First-principles data

monoclinic Al4NP2Sb (Pm, no. 6) (Pm order with 46% unlike pairs) was studied in HSE06 hybrid DFT, where its density of states within about 0.4 eV of the Fermi level equals 0.096 states/eV per atom.
Within rSCAN, tetragonal Cu2O2Sr (I41/amd, no. 141) (+2% biaxial strain in the (001) plane) is found to have a calculated band gap of 2.16 eV. When unstrained Cu2O2Sr (tetragonal, I41/amd) is measured, the band gap is 3.3 eV (direct).
Within r2SCAN meta-GGA, B20 MnSi (P213) is found to have a volume of 11.8 Å³/atom. Experiment gives it a volume of 11.82 Å³/atom (diffraction).
Within HSE06+BSE, C4H6 (C2/m) is found to have a binding energy of the lowest direct exciton of 2.231 eV, an energy of the lowest bright exciton of 4.296 eV and a refractive index at 589 nm with excitons of 1.744.